[SCAN] AlBN₂ (space group P-4m2, No. 115), neutral vacancy on the N sublattice, 32-atom supercell, elemental reference states (remark: doubtful: it includes the strain energy of another functional's geometry): formation energy = 4.63 eV
[DFT (PBE)] Hg₂ZnS₃ (space group Imm2, No. 44): volume = 24.4 Å³ per atom
[DFT (PBE)] FeRu₃, thin (0001)-oriented layer, ~8 Å thick, outermost Fe replaced by Rh (remark: doubtful): work function = 5.12 eV
[DFT (PBE)] TiGe₂O₆ (space group C2, No. 5), (001) surface plane, 17.6 Å thick: electron affinity = 4.22 eV
[r²SCAN+rVV10] BiSb₅Se₃Te₆ (space group Cm, No. 8), 2D slab, 2-layer stack: cleavage energy = 0.30 J/m²
[rev-vdW-DF2] 1T'-molybdenum(IV) telluride, 2D slab, 2-layer stack: work function = 4.48 eV [experiment: MoTe2 (1T' (monoclinic), P21/m): work function 4.5 eV (film, UPS)]
[DFT (PBEsol)] LaHg₂ (space group P6/mmm, No. 191), neutral vacancy on the Hg sublattice, simulation box of 36 atoms: mean outward shift of the defect site's first shell of neighbours = -0.161 Å, largest shift of a host atom = 0.161 Å
[PBE0@PBE] Sn₂NBr (space group Pmn2₁, No. 31), 2D slab, 2-layer stack: calculated band gap = 1.31 eV
[DFT (PBEsol)] CuPt-ordered Ga₂PAs: formation energy = -0.35 eV per atom
[DFT (PBE)] Ge₃Si₃N₈ (space group R-3m, No. 166), neutral Ge-on-Si antisite, simulation box of 28 atoms: mean outward shift of the defect site's first shell of neighbours = 0.064 Å, largest shift of a host atom = 0.071 Å
[DFT (PBEsol)] MoOSe (space group P2₁3, No. 198): volume = 14.3 Å³ per atom
[PBE+D3(BJ)] Pb3SnI8 (space group P2/m), sheet, 1 layer: cleavage energy = 0.19 J/m²